DFT results

Task: estimate the r²SCAN result for Ga₇Sb₅As₂ in R3m, rhombohedral (at 2 GPa).
Answer: volume 26.2 Å³ per atom

Q: What does DFT-LDA give for Al₂BP₃ in P3m1, trigonal?
A: The volume is 17.1 Å³ per atom.

In the lab, BaMg2Ge2 (I4/mmm) shows a volume of 24.71 Å³/atom (diffraction).
Q: What does BEEF-vdW give for BaMg₂Ge₂ in I4/mmm, tetragonal?
A: The volume is 25.4 Å³ per atom.

Q: What does r²SCAN give for CaZrIr₂ in P4/mmm, tetragonal (biaxial ε_∥ = -1.5%, (001) plane)?
A: The volume is 18.5 Å³ per atom.

Q: What does PET-MAD-S 1.6 (machine-learned potential) give for MgHg3Te4 in P-43m?
A: The volume is 35.1 Å³ per atom.

Task: estimate the GGA-PBEsol result for Ge5SSe2Te2 in R3m.
Answer: volume 23.0 Å³ per atom

Task: estimate the r²SCAN+rVV10 result for ScHfN₂ in P6₃/mmc, hexagonal.
Answer: volume 11.5 Å³ per atom

Task: estimate the r²SCAN result for CsRb₂MgI₅ in Immm, orthorhombic.
Answer: volume 47.0 Å³ per atom

Task: estimate the HSE result for Li₆YLuSb₄ in C2/m, monoclinic.
Answer: volume 20.9 Å³ per atom

Q: What does optB88-vdW give for SrCaZn2Si2 in P-3m1?
A: The volume is 22.7 Å³ per atom.

Q: What does HSE give for ordered In₀.₇₅Al₀.₂₅P in Pm, monoclinic?
A: The volume is 24.3 Å³ per atom.

Q: What does MACE-MPA-0 (machine-learned potential) give for Ba3SiS4O in R3m?
A: The volume is 28.4 Å³ per atom.

Task: estimate the r²SCAN+SOC result for CaMg2Zn3 in P4/mmm.
Answer: volume 19.4 Å³ per atom

Q: What does r²SCAN give for AuNi5Sn2 in I4/mmm?
A: The volume is 13.6 Å³ per atom.

Task: estimate the r²SCAN+D4 result for CaIn2As2 in R-3m.
Answer: volume 26.6 Å³ per atom

Q: What does PET-OMat-S (machine-learned potential) give for HgAl₂Se₂Te₂ in C2, monoclinic?
A: The volume is 30.4 Å³ per atom.